We ran r²SCAN on ScFeAl [Amm2] (element: Fe) and found that its span of ⁵⁷Fe chemical isomer shifts among the iron sites is 0.19 mm/s and its ⁵⁷Fe quadrupole splitting is 0.96 mm/s.

When Ti2MnRh [Fm-3m] is calculated with r²SCAN, the ρ is 7.62 g/cc, the energy relative to competing phases is 52 meV per atom, the cohesive energy (E_coh) is 5.04 eV/atom and the D(E_F) is 0.24 per eV per atom.

We ran r²SCAN on Na3LaO3 [Pm-3m] and found that its shear elastic modulus is 43 GPa and its Young modulus is 110 GPa.

We ran r²SCAN on MgGa [I41/a] and found that its cell volume per atom is 19.0 A^3/atom. Experimentally, it has a volume of 19.16 Å³/atom (diffraction).

When La4TaN5 [I4] is calculated with r²SCAN, the shear elastic modulus is 69 GPa and the Young modulus is 174 GPa.

When BaMg2O3 [Immm] is calculated with r²SCAN, the magnetization M is 0.00 Bohr magnetons per atom.

When Cd₃BeTe₄ [I4̄2m] is calculated with r2SCAN+rVV10, the bulk modulus is 47 GPa.

When BaCo₅P₃ [Cmcm] is calculated with r2SCAN+DMFT at 600 K with a fixed double counting, paramagnetic, the DMFT gap in the paramagnetic phase is 0.0 eV, the DMFT mass renormalization is 1.49, the γ_DMFT per f.u. is 35.4 mJ/(mol K²), the largest unscreened (instantaneous) local moment along one axis within DMFT is 1.39 μB and the largest dynamically screened local magnetic moment along a single axis in the paramagnetic phase (DMFT) is 0.25 μB.

We ran r²SCAN on Ba3ErMn2O9 [P63/mmc] (remark: 4f moments left out) and found that its magnetization M is 0.33 Bohr magnetons per atom.

When aluminum monotelluride [Fm3̄m] is calculated with vdW-DF-cx, the ρ is 5.21 g/cc, the energy relative to competing phases is 107 meV per atom and the D(E_F) is 0.41 per eV per atom.

When Rb₁₂Au₅Bi [Immm] is calculated with r²SCAN, the cell volume per atom is 45.5 A^3/atom.

We ran r²SCAN on the ZrInSn (010) surface [Cmcm] and found that its surface formation energy is 0.97 J m⁻².

When corundum-type indium sulphide is calculated with HSE06, the calculated smallest direct band-gap energy E_g,dir is 1.70 eV, the ρ is 4.89 g/cc and the energy relative to competing phases is 33 meV per atom. Measurements on In2S3 (I41/amd) find a density of 4.63 g/cm³. Measurements on In2S3 (β, I41/amd) find a smallest direct gap of 2.03 eV (300 K, optical).

When perovskite YRuO₃ is calculated with r²SCAN, the magnetization M is 0.00 Bohr magnetons per atom.

When Na3AlH6 [P21/c] is calculated with r²SCAN, the formation enthalpy is -0.27 eV/atom. When it is measured, the formation enthalpy is -238 kJ/mol.

We ran r²SCAN on MnPt2Se6 [P-31m] and found that its ρ is 7.28 g/cc, its energy relative to competing phases is 19 meV per atom and its cohesive energy (E_coh) is 3.82 eV/atom.